First-principles data

Cd1 Ga4 P4 Se1 (R3m, #160), -0.5% uniaxial strain along [0001] | r2SCAN+SOC | energy relative to the unstrained cell 0.263 meV/atom | uniaxial stress, positive in tension -0.774 GPa
Cd2 S1 Se4 Zn3 (R3m, #160) | MACE-MPA-0 (machine-learned potential) | lowest optical phonon at the zone centre (negative if imaginary) 27.54 cm⁻¹
Ga1 I1 O6 Pb1 (P312, #149), -0.5% biaxial strain in the (0001) plane | r2SCAN | static dielectric constant 16.9
Mo4 W5 (P-3m1, #164) | HSE06 | lowest optical phonon at the zone centre (negative if imaginary) 125.7 cm⁻¹
B2 Co2 Hf1 (I4/mmm, #139) | RPA@r2SCAN | formation energy -0.59 eV/atom
Au1 Sb1 (Cmcm, #63) | r2SCAN | lowest optical phonon at the zone centre (negative if imaginary) 60.72 cm⁻¹
Al1 Cu1 Se2 (P4_2/m, #84) | HSE06 | computed band gap 3.77 eV [experiment: Al1 Cu1 Se2 (I-42d): band gap = 2.72 eV (298 K, direct)]
Mo1 S5 Se3 V3 (P3m1, #156) | HISS | magnetic moment 0.25 μB/atom
Bi2 O2 S1 (C2/c, #15) | HSE06 | computed smallest direct gap 2.264 eV
Al3 In2 P5 (I-4m2, #119) | PET-OMAD-S (machine-learned potential) | lowest optical phonon at the zone centre (negative if imaginary) 54.63 cm⁻¹ | mean lattice thermal conductivity at 300 K 25.52 W/(m K) | lattice thermal conductivity across the c axis at 300 K 30.69 W/(m K) | mean lattice thermal conductivity at 300 K with a single isotope of each element 25.57 W/(m K)
Mg1 Pb3 Se2 Te2 (R3m, #160) | HSE06 | computed band gap 0.88 eV
Cu2 Sc1 Sn3 (P6/mmm, #191) | r2SCAN | density of states within about 0.2 eV of the Fermi level 0.619 states/eV per atom
Al1 F1 O4 Si1 Sr1 (C2/c, #15) | PBEsol | mean electronic relative permittivity 2.978 | long-wavelength refractive index (mean over directions) 1.726
Ga1 N1 Sc2 Y1 (P4/mmm, #123) | HSE06 | density of states within about 0.2 eV of the Fermi level 0.378 states/eV per atom
PdPtGeSi (Pmc21), on the lattice of CoPtGeSi | LDA | computed band gap 0.00 eV
KRhO2 (Fd-3m) | TASK | electron effective mass 2.85 m_e
As4 Au2 Ba3 Zn2 (P-3m1, #164) | r2SCAN | volume 26.3 Å³/atom
Ga2AlP2As (I-4m2) | PBEsol | lowest optical phonon at the zone centre (negative if imaginary) 84.13 cm⁻¹ | mean electronic relative permittivity 10.67 | mean lattice thermal conductivity at 300 K 28.03 W/(m K) | lattice thermal conductivity across the c axis at 300 K 30.97 W/(m K) | mean lattice thermal conductivity at 300 K with a single isotope of each element 28.48 W/(m K) | long-wavelength refractive index (mean over directions) 3.267
BeCdO2 (I-42d), at 12 GPa | HSE06 | computed smallest direct gap 3.238 eV
Pt1 Se1 Te1 (P2_1/m, #11) | r2SCAN+rVV10 | density of states within about 0.4 eV of the Fermi level 0.308 states/eV per atom
3R-WS2 (R3m, #160), +3% biaxial strain in the (0001) plane | GFN1-xTB (tight binding) (remark: doubtful: it relaxed to a cell whose proportions differ from the given one's by over 8%) | volume 17.8 Å³/atom [experiment: unstrained WS2 (R3m): volume = 17.74 Å³/atom (diffraction)]
CaMg6La (P-6m2) | r2SCAN-L | formation energy -0.06 eV/atom
Hg1 I2 O2 Sn1 Sr1 (Cm, #8) | r2SCAN | computed smallest direct gap 2.426 eV
Na3LuCl6 (R3) | HSE06 | lowest optical phonon at the zone centre (negative if imaginary) 74.72 cm⁻¹
L12 PtPd3, -1% biaxial strain in the (001) plane | LDA (remark: without LO-TO splitting) | highest zone-center phonon 238 cm-1
Ag1 Ba2 Br6 Rb1 (R3, #146) | PBEsol | static dielectric constant 7.3
Li2 N2 Si1 (I4/mmm, #139) | PET-OMat-S (machine-learned potential) | volume 14.1 Å³/atom
Pt1 S7 Sn3 Te1 (R3m, #160) | r2SCAN (remark: without LO-TO splitting) | highest zone-center phonon 331 cm-1
ZrTi2W (P4/mmm) | PBEsol | volume 17.5 Å³/atom
Au1 Ba2 P2 Pd1 (P-6m2, #187) | rev-vdW-DF2 | volume 25.4 Å³/atom
Ca3 Ga1 O1 (Pm-3m, #221), +1.6% biaxial strain in the (001) plane | HSE06 (remark: doubtful: the k-mesh, or the interpolation on it, may be too coarse) | energy relative to the unstrained cell 4.080 meV/atom | mean in-plane stress, positive in tension 1.729 GPa
Br1 Cl3 Cs1 Mg1 Rb1 (I4mm, #107) | PBEsol+D3(BJ)+SOC | volume 28.9 Å³/atom